Computed values

HSE06 hybrid DFT predicts that Co₂Cu₂Ni₃ [Cm, monoclinic] (remark: doubtful: the cell isn't fully relaxed) has a mean atomic volume of 12 Å3/atom. Experimentally, unstrained PuB2 (P6/mmm) has a volume of 11.57 Å³/atom (diffraction). DFT (PBEsol) predicts that AlB2-type plutonium diboride [P6/mmm, hexagonal] (under uniaxial strain of +3% in the [0001] direction) (remark: not the ground state) has a mean atomic volume of 11 Å3/atom. As measured, C6H4F8N2O6 (P-1) has a volume of 11.69 Å³/atom (293 K, diffraction). rVV10 predicts that C₆H₄F₈N₂O₆ [P1̄, triclinic] has a mean atomic volume of 10 Å3/atom. In experiments on FeCo2Ga (Fm-3m), the volume is 11.80 Å³/atom (diffraction). PET-OMat-S (machine-learned potential) predicts that FeCo₂Ga [P4/mmm, tetragonal] has a mean atomic volume of 12 Å3/atom.